Simulation summary

Re₂MoTe₆ in C2/m by HSE → computed band gap 0.00 eV
CsCNS in Pbcm by GGA-PBEsol → volume 25.8 Å³ per atom; vs measured: CsCNS (Pnma): volume = 26.31 Å³/atom (diffraction)
MnGeS4 in C2/m by r²SCAN+rVV10 → lattice constant a 12.77 Å, lattice constant b 3.384 Å, lattice constant c 5.906 Å, density 3.735 g/cm³, mean distance to the nearest neighbour 2.356 Å, β of the conventional cell 117.0 °
Ti6Nb3FeIr2 in Cmmm by mBEEF → magnetic moment 0.02 μB per atom
LaY2Co4In2 in C2/m by GGA-PBEsol → spin polarisation near the Fermi level -3.94 %, largest spin moment on one atom 0.566 μB
Si₂CGe in Cm, (001) biaxial strain, ε = +0.75% by PET-OMat-S (machine-learned potential) → volume 15.5 Å³ per atom
TaF₃Br in C2/m by SevenNet-0+D3(BJ) (machine-learned potential) (remark: doubtful: it relaxed to a cell whose proportions differ from the given one's by over 8%) → formation energy -2.44 eV per atom
Ba₃Sc₂Cu₂O₅S₂ in I4/mmm, (110) biaxial strain, ε = +0.5% by HSE → computed band gap 2.99 eV; vs measured: unstrained Ba3Sc2Cu2O5S2 (I4/mmm): band gap = 3.27 eV (powder, diffuse reflectance)
V₃Se₂Te₄ in P3m1 by rev-vdW-DF2 → density of states within about 0.2 eV of the Fermi level 0.612 states/eV per atom, spin polarisation near the Fermi level -14.47 %, largest spin moment on one atom 0.876 μB
Mn4GaC2As in P-6m2, spins ferromagnetic by BEEF-vdW → magnetic moment 0.97 μB per atom
rock-salt HgSe in Fm-3m by PBEsol+D3(BJ) → volume 22.0 Å³ per atom; vs measured: HgSe (F-43m): volume = 28.07 Å³/atom (diffraction)
GeP in R-3m by r²SCAN+D3(BJ) → elastic constant C33 37.63 GPa, elastic constant C44 16.18 GPa, Poisson's ratio (Hill average) 0.194